Calculated properties

Formula; Symmetry; Functional; Remark; E_f [eV per atom]; expt.
TiCuAl6; P4/mmm; DFT (LDA); doubtful: it includes the strain energy of another functional's geometry; -0.2; -
RhSn2; I4/mcm; DFT-HSE06; -; -0.5; -
Pb2ZnSSe2; Imm2; MACE-MPA-0 (machine-learned potential); -; -0.5; -
CsRb3Br3I; Amm2; WC; doubtful: it includes the strain energy of another functional's geometry; -1.8; -
NbV2Si6; C222; PET-OMat-S (machine-learned potential); -; -0.5; -
Hf2ZrS3Te3; P3m1; r2SCAN+rVV10; -; -1.4; -
Y3Sb2Se; P-3m1; TM; -; -1.5; -
WPt; Amm2; MACE-MPA-0 (machine-learned potential); -; -0.2; -
Cu3Te2; P-3m1; PET-OMAD-S (machine-learned potential); -; 0.1; -
Sc4InSiC2; P-6m2; DFT-PBEsol; -; -0.6; -
ZnHgSi2O6; R3; DFT-r2SCAN; -; -1.9; -
Ag3AuSe2; R32; DFT-r2SCAN; -; -0.1; Ag3AuSe2 (I4132): formation enthalpy -77.17 kJ/mol (powder, 298.15 K, EMF of solid-state galvanic cells)